Benchmark for FeSc2S4 (Fd-3m)

Volume. Measurements give 20.68 Å³/atom (diffraction). Calculations give 20.76 Å³/atom with MACE-MPA-0 (machine-learned potential), 20.61 Å³/atom with PBE and 20.67 Å³/atom with r2SCAN.

Lattice constant a. Measurements give 10.511 Å (normal cubic spinel, powder X-ray diffraction), 10.53 Å (spinel) and 10.525 Å (diffraction). Calculations give 10.49 Å with PBE.

Curie-Weiss temperature. Measurements give -45 K (spinel). Calculations give -77 K with r2SCAN.

Static dielectric constant. Measurements give 10 (polycrystal, oscillator fit to far-infrared reflectivity scaled to THz data). Calculations give 17.2 with r2SCAN+U and PBEsol+U.